Simulation summary

| Formula | Symmetry | Case | Method | Result | expt. |
|---|---|---|---|---|---|
| Ta<sub>5</sub>Te<sub>2</sub> | - | isolated sheet | r2SCAN | electron work function 3.8 eV | - |
| Pd<sub>6</sub>InBi<sub>2</sub> | - | (10-10)-oriented slab, around 13 Å in thickness, indices relative to the ordered structure's axes | HSE06 | calculated band gap E<sub>g</sub> 0.0 eV | - |
| AgCd2GaSe4 | I-42m | (100) surface, 12.0 Å film | HSE06 | calculated direct band gap 1.810 eV | bulk AgCd2GaSe4 (Pmn21): band gap 1.7 eV (293 K, optical absorption edge) |
| PdNb2Se2S4 | C2/m | - | rVV10 | formation enthalpy -0.9 eV/atom | - |
| CoPd4Al5 | P4/mmm | (101) surface, 5.8 Å film | HSE12s | electronic DOS in a window of about ±0.2 eV centered on the Fermi energy 0.304 states/eV per atom; spin polarisation near the Fermi level -3.27 %; highest spin magnetic moment among all atomic sites 1.708 Bohr magnetons | - |
| ScNiCu | Cmcm | (100) facet, 5.9 Å thick film | LDA | electron work function 3.8 eV | - |
| La<sub>2</sub>AsTe | R-3m | - | HSE06 | electronic DOS in a window of about ±0.4 eV centered on the Fermi energy 0.344 states/eV per atom | - |
| RbKPdBr<sub>4</sub> | Pmmm | Ba<sub>Rb</sub> center, sublattice concentration 1/8 | PET-MAD-S 1.6 (machine-learned potential) | substitutional energy -2.7 eV | - |
| Sc2Zr2N3 | C2/m | - | PBEsol | Θ<sub>D</sub> (elastic) 632.5 K | - |
| MgIrNiGa | F-43m | Co<sub>Ni</sub> center, sublattice concentration 1/8 | r2SCAN | electronic DOS in a window of about ±0.4 eV centered on the Fermi energy 0.362 states/eV per atom | - |
| Ti<sub>6</sub>Sn<sub>2</sub>O | P-3m1 | - | SevenNet-l3i5 (machine-learned potential) | formation enthalpy -0.9 eV/atom | - |
| FePd3 | R-3m | - | r2SCAN+rVV10 | electronic DOS in a window of about ±0.2 eV centered on the Fermi energy 0.744 states/eV per atom; Fermi-surface average of v<sub>F</sub> 4.342 10⁵ m/s; spin polarisation near the Fermi level -51.43 %; highest spin magnetic moment among all atomic sites 3.315 Bohr magnetons | FePd3 (phase not stated): ordered moment 3 μB (for Fe) |
| Rb<sub>2</sub>PdF<sub>2</sub>Cl<sub>2</sub> | Pmm2 | Cl<sub>i</sub><sup>×</sup> center, supercell size: 28 atoms | LDA | total spin magnetic moment of the cell 0.999 Bohr magnetons; highest spin magnetic moment among all atomic sites 0.304 Bohr magnetons | - |
| Ga<sub>5</sub>AlAsSb<sub>5</sub> | Pm | Al<sub>Ga</sub><sup>×</sup> center (site 1 of 5), supercell size: 24 atoms | r2SCAN | calculated energy gap between occupied and unoccupied states 0.190 eV | - |
| MgCdZn<sub>4</sub>O<sub>6</sub> | C2/m | (100) facet, 19.5 Å thick film | PBEsol | E<sub>vac</sub> − E<sub>VBM</sub> 5.5 eV | - |
| Cu<sub>3</sub>AgZn<sub>2</sub>Sn<sub>2</sub>S<sub>8</sub> | P1 | - | PBEsol | formation enthalpy -0.4 eV/atom | - |